Al₄AsPSb₂ (space group R3m, rhombohedral), +2.4% [11̄00]/[112̄0] shear strain by PET-MAD-S 1.6 (machine-learned potential) -> energy relative to the unstrained cell 1.434 meV/atom, shear stress 0.796 GPa
Cl₄CsGeRb (space group I4mm, tetragonal), -1% axial strain in the [110] direction by LDA -> lowest optical phonon at the zone centre (negative if imaginary) 44.17 cm⁻¹
Ba2LuBiO6 (space group Fm-3m) by r²SCANh+SOC -> computed band gap 3.35 eV
BrI (space group Cmcm, orthorhombic) by AFQMC -> cohesive energy 1.471 eV/atom
In₂ScY₂ (space group Immm, orthorhombic) by LDA -> density of states within about 0.2 eV of the Fermi level 1.109 states/eV per atom
AgCdCuSe₄Si (space group I4̄, tetragonal) by r²SCAN+D3(BJ) -> volume 23.5 Å³/atom
LaNa₂Se₄Y (space group P2/m, monoclinic) by r²SCAN (remark: doubtful) -> mean electron effective mass 0.56 m_e
Ge₃SiSn₄ (space group Pmm2, orthorhombic) by PET-MAD-S 1.6 (machine-learned potential) (remark: without LO-TO splitting) -> highest zone-center phonon frequency 341 cm-1
AsIn₄NP₂ (space group Pm, monoclinic) by GFN1-xTB (tight binding) -> volume 24.3 Å³/atom
AsPO4 (space group Cmcm) by r²SCAN+rVV10 -> volume 12.8 Å³/atom; vs measured: AsPO4 (Pnma): volume 12.71 Å³/atom (diffraction)
ORb₂Se₂Zn₂ (space group C2/m, monoclinic), under uniaxial strain of +2% in the [100] direction, other dimensions fixed by PBEsol (remark: without LO-TO splitting) -> highest zone-center phonon frequency 610 cm-1
HgRbS₂Tl (space group P2/c, monoclinic) by PBEsol (remark: doubtful) -> hole mass (harmonic mean over directions) 0.771 m_e
SiSn₉ (space group R3m, rhombohedral), biaxially strained by +2% in the (0001) plane by r²SCAN -> lowest optical phonon at the zone centre (negative if imaginary) 28.33 cm⁻¹
AgGa₅S₄Se₄ (space group P4̄2m, tetragonal) by BLYP -> volume 26.4 Å³/atom
HfN₃TiV (space group P3m1, trigonal), biaxially strained by -1.6% in the (0001) plane by HSE06 -> volume 9.7 Å³/atom
Ir₅Re (space group Cmmm, orthorhombic), biaxially strained by -1.5% in the (001) plane by WC -> computed band gap 0.00 eV